Computed values

When unstrained IrO2 (P42/mnm) is measured, the volume is 10.68 Å³/atom (diffraction). According to PBE, iridium(IV) oxide [P4$_{2}$/mnm, #136] (-1.6% [100] uniaxial strain) has a volume of 10.9 Å³ per atom.

At the PET-OMat-S (machine-learned potential) level, Sn$_{2}$InPd [P$\bar{3}$m1, #164] (+1.2% (10$\bar{1}$0) biaxial strain) shows a volume of 25.1 Å³ per atom.

According to PET-MAD-S 1.6 (machine-learned potential), PdCoGe$_{2}$ [Pmn2$_{1}$, #31] (+1.5% [100] uniaxial strain) has a volume of 14.6 Å³ per atom.

According to RPBE, RhCo [P4/mmm, #123] (at 3 gigapascals) has a volume of 12.7 Å³ per atom.

As measured, Bi (R-3m) has a volume of 35.07 Å³/atom (78 K, diffraction). According to SevenNet-0 (machine-learned potential), simple cubic elemental bismuth has a volume of 35.3 Å³ per atom.

According to PBE, Zr3Si3N8 [P-6] has a volume of 13.9 Å³ per atom.

At the revPBE+D3(BJ) level, B2Al3P2As3 [Imm2] shows a volume of 17.5 Å³ per atom.

According to revPBE+D3(BJ), AlGa$_{2}$InO$_{6}$ [R3, #146] has a volume of 10.2 Å³ per atom.

According to PET-MAD-S 1.6 (machine-learned potential), Hf$_{3}$LaCaLiO$_{9}$ [P3m1, #156] has a volume of 13.8 Å³ per atom.

At the PBEsol level, TaScBa$_{2}$O$_{6}$ [P4/mmm, #123] shows a volume of 13.9 Å³ per atom.

According to PET-OMAD-S (machine-learned potential), Zn$_{2}$PbPSb [P4mm, #99] has a volume of 24.6 Å³ per atom.

At the SevenNet-l3i5+D3(BJ) (machine-learned potential) level, SnSi$_{5}$C$_{6}$ [P3m1, #156] shows a volume of 11.2 Å³ per atom.